Simulation summary

| compound | space group | system | method | cell volume per atom [A^3/atom] | observed |
|---|---|---|---|---|---|
| Cu2ZnI4 | P-42m | - | DFT (PBEsol) | 29.7 | - |
| Mo2RuNi | I4/mmm | - | hybrid DFT (HSE06) | 13.5 | - |
| Li3VS3Se | R3m | - | MACE-MPA-0 (machine-learned potential) | 28.4 | - |
| NaBaBi | F-43m | - | vdW-DF-C09 | 41.6 | NaBaBi (P-62m): volume = 36.16 Å³/atom (diffraction) |
| K2UO4 | I4/mmm | - | DFT (PBEsol) | 17.5 | volume = 17.62 Å³/atom (diffraction) |
| In3BP3Sb | Amm2 | - | hybrid DFT (HSE06) | 23.6 | - |
| β-PbO | - | +1% biaxial strain in the (100) plane | rVV10 | 20.2 | unstrained PbO (Pbcm): volume = 19.30 Å³/atom (diffraction) |
| TaNbW2C2 | Pm | - | DFT (r2SCAN) | 13.1 | - |
| Zr2NS | P63/mmc | - | MACE-MPA-0 (machine-learned potential) | 15.2 | - |
| YScCu | I4mm | - | DFT (r2SCAN) | 22.5 | - |
| Cd3SeTe2 | P-3m1 | - | DFT-LDA | 25.0 | - |
| BeO | F-43m | - | rMS-RPBEl | 7.1 | BeO (P63mc): volume = 6.90 Å³/atom (diffraction) |
| SrTiF5 | C2/c | at 6 GPa | DFT (r2SCAN) | 12.5 | - |
| YScCu2Ga2 | P-3m1 | at 9 GPa | r2SCAN+D3(BJ)-ATM | 16.2 | - |
| double perovskite Sr2AlNbO6 | - | -1% biaxial strain in the (001) plane | hybrid DFT (HSE06) | 11.6 | - |
| ZnS | P63mc | +1% uniaxial strain along [1-100] | Stillinger-Weber (force field) | 19.8 | unstrained ZnS (16-layer polytype, P63mc): volume = 19.78 Å³/atom (diffraction) |
| BaCaAu2Ag2 | P-3m1 | - | mBEEF | 26.2 | - |
| SrCaRh4Sn4 | Cmmm | - | DFT (r2SCAN) | 22.2 | - |
| ZrIrCu | Cmcm | - | DFT (PBEsol) | 16.0 | - |
| Ti3In | Pm-3m | - | PET-OMAD-S (machine-learned potential) | 17.4 | - |
| TiPd2In | Fm-3m | - | DFT (PBEsol) | 16.1 | - |
| AlGa2PAs2 | I-4m2 | - | DFT (PBEsol) | 21.8 | - |
| In6N3PAs2 | P31m | at 6 GPa | r2SCAN+D3(BJ)-ATM | 19.6 | - |
| In5GaAsPSb4 | Cm | - | DFT (PBEsol) | 30.8 | - |